Simulation summary

[DFT (PBEsol)] indium scandium zinc oxide (InScZnO4) (space group R3m, rhombohedral), -2% biaxial strain in the (0001) plane: atomic volume = 12.2 Å3/atom
[DFT (PBEsol)] lanthanum zirconium silicide (LaZr7Si8) (space group Cm, monoclinic): atomic volume = 18.2 Å3/atom
[DFT (LDA)] indium calcium fluoride (In2CaF4) (space group I4/mmm, tetragonal): atomic volume = 15.6 Å3/atom
[DFT (PBEsol)] lead zirconium titanium oxide (Pb3ZrTi2O9) (space group P4/mmm, tetragonal): atomic volume = 12.8 Å3/atom
[rev-vdW-DF2] In2BN2Sb (space group P3m1, trigonal): atomic volume = 17.3 Å3/atom
[DFT (PBEsol)] intermetallic TaWCo6 (space group I4mm, tetragonal): atomic volume = 11.4 Å3/atom
[r²SCAN+D3(BJ)] C10H15N3S8 (space group P1, triclinic): atomic volume = 12.7 Å3/atom
[DFT (r2SCAN)] CoPt6In (space group P4/mmm) (remark: not the ground state): atomic volume = 15.4 Å3/atom
[AM05] fcc Pd, +0.75% biaxial strain in the (111) plane: atomic volume = 14.6 Å3/atom; vs lab value: unstrained Pd (Fm-3m): volume = 14.71 Å³/atom (diffraction)
[DFT (LDA)] mercury oxide (HgO) (space group F-43m, cubic): atomic volume = 17.0 Å3/atom; vs lab value: HgO (Imm2): volume = 16.13 Å³/atom (diffraction)
[hybrid DFT (HSE06)] MoPd7 (space group I4/mmm), -1.5% biaxial strain in the (100) plane: atomic volume = 14.6 Å3/atom
[DFT (PBEsol)] HfNbO4 (space group I-4m2): atomic volume = 13.4 Å3/atom
[rev-vdW-DF2] niobium tungsten selenide (NbW3Se8) (space group Imm2, orthorhombic): atomic volume = 20.9 Å3/atom
[r²SCAN+D3(BJ)] zirconium platinum sulfide (Zr3PtS8) (space group P-3m1, trigonal): atomic volume = 21.6 Å3/atom
[hybrid DFT (HSE06)] intermetallic Co5NiCu4 (space group P3m1, trigonal) (remark: doubtful): atomic volume = 11.7 Å3/atom
[SevenNet-l3i5 (machine-learned potential)] hexagonal Al4SiC4, -2% uniaxial strain along [0001]: atomic volume = 11.3 Å3/atom; vs lab value: unstrained Al4SiC4 (P63mc): volume = 11.20 Å³/atom (298 K, diffraction)
[rVV10] molybdenum sulfide (MoS2) (space group R-3m, rhombohedral): atomic volume = 19.8 Å3/atom; vs lab value: MoS2 (R3m): volume = 17.61 Å³/atom (diffraction)
[DFT (PBEsol)] intermetallic Pd8Ni3Pt (space group P1, triclinic), -0.8% uniaxial strain along [100]: atomic volume = 13.7 Å3/atom
[DFT (PBEsol)] intermetallic Mg2Ga2Sn3 (space group P-1, triclinic): atomic volume = 23.2 Å3/atom
[HSE06+D3] C6H6N2O4S (space group Cc, monoclinic): atomic volume = 10.1 Å3/atom; vs lab value: volume = 10.65 Å³/atom (291 K, diffraction)
[N12] ordered AlAs0.75Sb0.25 (space group R3m, rhombohedral): atomic volume = 23.8 Å3/atom
[r²SCAN+rVV10] intermetallic Nb3Ru5Cu4 (space group Pmmm, orthorhombic): atomic volume = 13.7 Å3/atom
[mBEEF] intermetallic Y2AuMg (space group Fm-3m, cubic): atomic volume = 24.7 Å3/atom
[DFT (LDA)] potassium selenide (KSe3) (space group C2, monoclinic): atomic volume = 28.3 Å3/atom